DFT results

AlGeMn2 in I4mm, ε_[110] = +1%, uniaxial
functional: r²SCAN+rVV10
mean atomic volume: 13 Å^3/atom

Al2GaP3 in R3
functional: r2SCAN
mean atomic volume: 20 Å^3/atom

Zr2NbN3 in Immm
functional: HSE06
mean atomic volume: 11 Å^3/atom

vanadium diantimonide (VSb2) in I4/mcm, (110) plane strained biaxially by -1%
functional: HSE06
mean atomic volume: 19 Å^3/atom
lab value: unstrained VSb2 (I4/mcm): volume 20.18 Å³/atom (293 K, diffraction)

Hf3TiSe5Te3 in P3m1, at 4 GPa
functional: LDA
mean atomic volume: 22 Å^3/atom

CaHfSb2 in R3m
functional: HSE06
mean atomic volume: 28 Å^3/atom

GeNi2SiTi2 in R3m
functional: WC
mean atomic volume: 14 Å^3/atom

Ga3Al2As4Sb in Cm
functional: HSE06
mean atomic volume: 24 Å^3/atom

CuO2P in I-42d
functional: MACE-MPA-0 (machine-learned potential)
mean atomic volume: 12 Å^3/atom

AgInMg2Se4 in I-42m, at a pressure of 1 GPa
functional: PET-OMat-S+D3(BJ) (machine-learned potential)
mean atomic volume: 26 Å^3/atom

Al6AsP5 in P3m1, at a pressure of 1.5 GPa
functional: BEEF-vdW
mean atomic volume: 21 Å^3/atom

F6InNaSr in P312, at a pressure of 10 GPa
functional: rMS-RPBEl
mean atomic volume: 15 Å^3/atom